DFT-r2SCAN gives UCoC2 (P4/nmm) a highest magnetic moment on any atom of 1.01 μB, a Js of 0.00 T, an abs((N_↑ − N_↓)/(N_↑ + N_↓)) at EF of 0.0 % and a lowest energy among non-FM spin configurations, referenced to FM of -71.2 meV per magnetic atom. r2SCAN+U predicts that orthorhombic CdNi2O4 (Imma) has a highest magnetic moment on any atom of 1.45 μB, a Js of 0.30 T, an abs((N_↑ − N_↓)/(N_↑ + N_↓)) at EF of 100 % and a lowest energy among non-FM spin configurations, referenced to FM of 12 meV per magnetic atom. r2SCAN+U predicts that RbCuCrF6 (I-4m2) has a highest magnetic moment on any atom of 2.42 μB, a Js of 0.00 T and a lowest energy among non-FM spin configurations, referenced to FM of -1.5 meV per magnetic atom. DFT-PBE predicts that antiperovskite Fe3GaN has a highest magnetic moment on any atom of 1.67 μB, a Js of 1.13 T, an abs((N_↑ − N_↓)/(N_↑ + N_↓)) at EF of 9 % and a lowest energy among non-FM spin configurations, referenced to FM of 12 meV per magnetic atom. r2SCAN+U predicts that Sr2BiFeO6 (R3) (remark: the magnetic order is undecided) has a highest magnetic moment on any atom of 3.86 μB, a Js of 0.34 T and a lowest energy among non-FM spin configurations, referenced to FM of 0.0 meV per magnetic atom. DFT-r2SCAN predicts that cubic GdCo3B (Pm-3m) has a highest magnetic moment on any atom of 7.13 μB, a Js of 1.10 T, an abs((N_↑ − N_↓)/(N_↑ + N_↓)) at EF of 46 % and a lowest energy among non-FM spin configurations, referenced to FM of -25 meV per magnetic atom. r2SCAN+U predicts that orthorhombic MoSi2O5(AsO4) (Ccce) has a highest magnetic moment on any atom of 0.42 μB, a Js of 0.00 T and a lowest energy among non-FM spin configurations, referenced to FM of -1 meV per magnetic atom. r2SCAN+U gives monoclinic lanthanum manganese oxide (LaMnO3) (C2/c) a highest magnetic moment on any atom of 3.46 μB, a Js of 0.77 T, an abs((N_↑ − N_↓)/(N_↑ + N_↓)) at EF of 100 % and a lowest energy among non-FM spin configurations, referenced to FM of 95 meV per magnetic atom. Experiment gives LaMnO3 (Pnma) an ordered moment of 3.7 μB (for Mn). r2SCAN+U gives orthorhombic iron(III) antimonate (FeSbO4) (Cmmm) a highest magnetic moment on any atom of 4.03 μB and a Js of 0.00 T. DFT-r2SCAN gives orthorhombic La2CoO4 a highest magnetic moment on any atom of 2.38 μB, a Js of 0.00 T and a lowest energy among non-FM spin configurations, referenced to FM of -103 meV per magnetic atom. Experiment gives it an ordered moment of 2.9 μB (for Co). r2SCAN+U+rVV10 predicts that LiMnI3 (P6322) has a highest magnetic moment on any atom of 4.63 μB, a Js of 0.00 T and a lowest energy among non-FM spin configurations, referenced to FM of -17 meV per magnetic atom. DFT-r2SCAN predicts that cubic Ti2VCo (F-43m) has a highest magnetic moment on any atom of 1.42 μB, a Js of 0.69 T, an abs((N_↑ − N_↓)/(N_↑ + N_↓)) at EF of 6 % and a lowest energy among non-FM spin configurations, referenced to FM of 2.6 meV per magnetic atom. DFT-PBE gives huntite-type lanthanum ferroborate a highest magnetic moment on any atom of 3.77 μB, a Js of 0.00 T and a lowest energy among non-FM spin configurations, referenced to FM of -71 meV per magnetic atom. DFT-r2SCAN gives orthorhombic dichromium trisulfide (Cr2S3) (Pbcn) a highest magnetic moment on any atom of 2.79 μB, a Js of 0.84 T and a lowest energy among non-FM spin configurations, referenced to FM of 20 meV per magnetic atom. Experimentally, Cr2S3 (β, R-3) has an ordered moment of 1.72 μB (for Cr, 4.2 K, Cr I site). DFT-HSE06 predicts that triclinic BiCoF6 (P-1) has a highest magnetic moment on any atom of 3.20 μB and a Js of 0.35 T. DFT-PBE predicts that tetragonal copper(II) oxide (CuO) (P4_2/m) has a highest magnetic moment on any atom of 0.37 μB, a Js of 0.05 T, an abs((N_↑ − N_↓)/(N_↑ + N_↓)) at EF of 7 % and a lowest energy among non-FM spin configurations, referenced to FM of 9 meV per magnetic atom. In experiments on CuO (C2/c), the ordered moment is 0.65 μB (for Cu). DFT-r2SCAN gives hexagonal ScMnSi (P-62m) a highest magnetic moment on any atom of 3.39 μB, a Js of 0.00 T, an abs((N_↑ − N_↓)/(N_↑ + N_↓)) at EF of 0.0 % and a lowest energy among non-FM spin configurations, referenced to FM of -71 meV per magnetic atom. DFT-r2SCAN predicts that tetragonal MgZr5Cu2 (P4/mmm) has a highest magnetic moment on any atom of 0.31 μB, a Js of 0.07 T, an abs((N_↑ − N_↓)/(N_↑ + N_↓)) at EF of 1 % and a lowest energy among non-FM spin configurations, referenced to FM of 10 meV per magnetic atom. r2SCAN+U predicts that orthorhombic potassium monoferrite (KFeO2) (Pnma) has a highest magnetic moment on any atom of 3.65 μB, a Js of 0.00 T and a lowest energy among non-FM spin configurations, referenced to FM of -361 meV per magnetic atom. Measurements on KFeO2 (Pbca) find an ordered moment of 3.91 μB (for Fe). DFT-PBE gives orthorhombic Sc5MnSi2 (Cmcm) a highest magnetic moment on any atom of 2.35 μB, a Js of 0.00 T, an abs((N_↑ − N_↓)/(N_↑ + N_↓)) at EF of 0.0 % and a lowest energy among non-FM spin configurations, referenced to FM of -18 meV per magnetic atom. r2SCAN+rVV10 predicts that Li2EuSiO4 (I-42m) has a highest magnetic moment on any atom of 6.73 μB, a Js of 0.93 T and a lowest energy among non-FM spin configurations, referenced to FM of 2 meV per magnetic atom. DFT-r2SCAN gives rhombohedral Ca4MnTe5 (R-3m) a highest magnetic moment on any atom of 4.56 μB, a Js of 0.00 T and a lowest energy among non-FM spin configurations, referenced to FM of -1 meV per magnetic atom. DFT-r2SCAN gives monoclinic titanium monohydride (TiH) (C2/m) a highest magnetic moment on any atom of 0.46 μB, a Js of 0.00 T, an abs((N_↑ − N_↓)/(N_↑ + N_↓)) at EF of 0.0 % and a lowest energy among non-FM spin configurations, referenced to FM of -19.4 meV per magnetic atom. r2SCAN+U predicts that Mn3O4(OH)2 (Cm) has a highest magnetic moment on any atom of 4.03 μB, a Js of 1.34 T and a lowest energy among non-FM spin configurations, referenced to FM of 17 meV per magnetic atom. r2SCAN+U gives monoclinic Cs2Fe(SO4)F2 (P2_1) a highest magnetic moment on any atom of 3.33 μB, a Js of 0.00 T and a lowest energy among non-FM spin configurations, referenced to FM of -3 meV per magnetic atom. DFT-HSE06 predicts that rhombohedral Hg2MnTeO6 (R-3) has a highest magnetic moment on any atom of 4.29 μB, a Js of 0.00 T and a lowest energy among non-FM spin configurations, referenced to FM of -11 meV per magnetic atom. r2SCAN+U gives monoclinic FeCr(BO3)2 (P2_1/c) a highest magnetic moment on any atom of 4.05 μB, a Js of 0.00 T and a lowest energy among non-FM spin configurations, referenced to FM of -58 meV per magnetic atom. r2SCANh predicts that tetragonal RbFeZnAs2 (I-4m2) has a highest magnetic moment on any atom of 3.47 μB and a Js of 0.00 T. r2SCAN+U gives triclinic LuMgV2O6 (P1) a highest magnetic moment on any atom of 1.41 μB, a Js of 0.33 T and a lowest energy among non-FM spin configurations, referenced to FM of 5.5 meV per magnetic atom. DFT-r2SCAN predicts that rhombohedral potassium enneachloroditungstate(III) (K3W2Cl9) (R32) has a highest magnetic moment on any atom of 1.25 μB, a Js of 0.00 T and a lowest energy among non-FM spin configurations, referenced to FM of -131 meV per magnetic atom. r2SCAN+U gives monoclinic K2FeO3 (C2/c) a highest magnetic moment on any atom of 3.12 μB, a Js of 0.00 T and a lowest energy among non-FM spin configurations, referenced to FM of -61.7 meV per magnetic atom. DFT-r2SCAN gives hexagonal UFeGa (P-62m) a highest magnetic moment on any atom of 2.17 μB, a Js of 0.14 T and an abs((N_↑ − N_↓)/(N_↑ + N_↓)) at EF of 46 %.